First-principles data

compound  space group  system  theory  remark  result  experiment
galena (PbS)  Fm-3m  (001) surface, 18.0 Å film  r2SCAN  doubtful: it includes the strain energy of another functional's geometry  specific surface energy 0.22 J/m2  -
tungsten diphosphide  P6̄m2  -  PET-OMat-S (machine-learned potential)  -  G_VRH 63.76 GPa; polycrystalline Young's modulus (Hill) 161.2 GPa; Poisson's ratio (Voigt–Reuss–Hill average) 0.264; longitudinal acoustic velocity (polycrystalline average) 4.956 km/s; transverse elastic wave velocity in the polycrystal 2.807 km/s; θD from elastic constants 362.8 K  WP2 (orthorhombic Cmc2_1, Cmc21): Debye temperature = 564 K (single crystal, calorimetric, heat capacity)
(111) Cs₂GeI₆ surface  Fm3̄m  film 19.6 angstroms in thickness  HSE06+D3(BJ)  -  theoretical energy gap 0.23 eV  -
TaWS₃Se  P3m1  P on the Se site, 1 out of 4  rev-vdW-DF2  doubtful  mean density of states in a window of roughly ±0.4 eV centred on EF 0.472 states/eV per atom  -
InTe  C2/m  -  PBE  doubtful: the gap is so narrow that the bands may be crossed or inverted  theoretical minimum direct band gap 0.209 eV  InTe (tetragonal TlSe-type, I4/mcm): band gap = 0.4 eV (77 K, scanning tunnelling spectroscopy)
HfCoNiSi₂  I4̄m2  -  PBE  without LO-TO splitting  highest Γ-point phonon frequency 505 1/cm  -
(112̄0) CdZnSSe surface  P3m1  film 6.0 angstroms in thickness  HSE06@PBE  -  theoretical minimum direct band gap 2.995 eV  Cd0.5Zn0.5S0.5Se0.5 (wurtzite, P63mc): band gap = 2.45 eV (film, 300 K, optical transmission)
RuCuAl₄  I422  -  PET-OMAD-S (machine-learned potential)  -  elastic tensor component C44 41.79 GPa  -
Y₂Sc₃AlN₆  P3m1  -  PBE  doubtful: it includes the strain energy of another functional's geometry  formation energy -1.67 eV per atom  -
ordered InP₀.₅Sb₀.₅  P3m1  -  PBE  -  theoretical energy gap between occupied and unoccupied states 0.000 eV; theoretical largest spacing between adjacent energy levels near the Fermi level 0.215 eV  -
ZrSn₂GeSi₂N₈  Pm  -  PBE  -  calculated density 4.777 g/cm^3; avg. NN distance rNN 1.856 Å; unit cell dimension a 8.322 Å; lattice constant b 3.212 Å; lattice parameter c 8.464 Å; β (conventional cell) 119.0 °  -
Pd  Fm-3m  (111) surface, 8.9 Å film  LDA (VWN)  -  mean density of states in a window of roughly ±0.2 eV centred on EF 2.206 states/eV per atom  -
HfTa4Nb2C7  R3m  P substituting for C (site 2 of 7), 14.3% P  LDA  -  mean density of states in a window of roughly ±0.4 eV centred on EF 0.383 states/eV per atom  -
Sr₂ZrTiO₆  I4/m  neutral Zr on the Sr site, periodic cell with 40 atoms  PBEsol  doubtful: the moment doesn't fit the electron count, so bands are partly filled on this k-mesh  net magnetic moment of the simulation cell (spin only) 1.259 μB; highest spin moment of any atom 0.242 μB  -
(110) fcc nickel surface  -  film 3.7 angstroms in thickness  PBE  -  mean density of states in a window of roughly ±0.2 eV centred on EF 1.793 states/eV per atom; spin polarisation near the Fermi level -81.75 %; highest spin moment of any atom 0.805 μB  -
(110) ferric antimonate surface  I4₁md  film 4.7 angstroms in thickness  CHGNet 0.3.0 (machine-learned potential)  -  specific surface energy 0.82 J/m2  -